First-principles data

TiCo$_2$Al (space group P4/mmm) (-2.4% uniaxial deformation along [001]) was studied in SevenNet-0 (machine-learned potential), where its softest optical mode frequency at q = 0 (negative if unstable) equals 125.6 cm-1.
TaPt3 (space group Pm-3m) was studied in PBEsol, where its elastic modulus C$_{44}$ equals 80.05 GPa, its isotropic Poisson ratio (VRH) equals 0.372, its isotropic aggregate V$_P$ equals 4.409 km s⁻¹, its transverse acoustic velocity v$_T$ in polycrystalline form equals 1.990 km s⁻¹ and its elastic Debye temperature θ$_D$ equals 268.4 K.
CuCrNI (space group R3m) (under 4 GPa) was studied in LDA (remark: not the ground state), where its atomic volume equals 15.7 Å³/atom.
Within r2SCAN, BaSrTi$_2$O$_6$ (space group Pm) (biaxial ε$_∥$ = +2.4%, (001) plane) is found to have a CBM effective mass of 0.70 m_0.
Experimentally, MoSSe (P3m1) has a highest zone-centre phonon of 442 cm⁻¹ (film, 1 layer, 10 K, Raman). Within PBE+D3(BJ), MoSSe (space group P$\bar{6}$m2) (-0.8% uniaxial deformation along [1$\bar{1}$00]) (remark: without LO-TO splitting) is found to have a highest-frequency Γ mode without LO–TO splitting of 457 cm-1.
Ba2CoNiTe4 (space group P4mm) was studied in SevenNet-l3i5 (machine-learned potential), where its softest optical mode frequency at q = 0 (negative if unstable) equals 24.35 cm-1.
Within PBE+U, sigma-Ni2P2O7 (space group P21/c) (+1% biaxial strain in the (001) plane) (remark: not the ground state) is found to have a maximum spin magnetic moment on a single atom of 1.753 μB.
Si2GeSn (space group P3m1) (-2% biaxial strain in the (0001) plane) was studied in GFN1-xTB (tight binding), where its total energy per atom referenced to zero strain equals 8.340 meV atom⁻¹ and its avg. in-plane stress (+ = tension) equals -2.718 GPa.
A sheet of CoCrS2Br2 was studied in PBEsol+U (remark: doubtful), where its WF equals 5.93 eV.
A freestanding sheet of ZrPtSe$_2$Te$_2$ was studied in PBE (remark: doubtful), where its WF equals 4.43 eV.
Within PBE, ZrGeO$_4$ (space group I$\bar{4}$m2) (under 4 GPa) is found to have a directional harmonic mean hole mass ⟨1/m$_h$*⟩⁻¹ of 4.822 m_0.
Within PBEsol, Cd6ZnS7 (space group Cm) is found to have an atomic volume of 23.9 Å³/atom.
Within PET-OMAD-S (machine-learned potential), InGa$_3$Sb$_4$ (space group R3m) (lattice fixed to that of InAl$_3$Sb$_4$) (remark: without LO-TO splitting) is found to have a highest-frequency Γ mode without LO–TO splitting of 207 cm-1.
Within r2SCAN, Li$_2$AuSb (space group F$\bar{4}$3m) (lattice fixed to that of Li$_2$AgSb) is found to have a density of states within about 0.2 eV of the Fermi energy of 0.055 states/eV per atom.
Experimentally, Pb2BiVO6 (Pc) has a volume of 16.36 Å³/atom (diffraction). Within MACE-MPA-0 (machine-learned potential), Pb$_2$BiVO$_6$ (space group Pmm2) is found to have an atomic volume of 17.3 Å³/atom.
Within PBE, RuPd2Ni3Si3 (space group Amm2) (remark: doubtful: it includes the strain energy of another functional's geometry) is found to have a formation energy per atom of -0.55 eV/atom.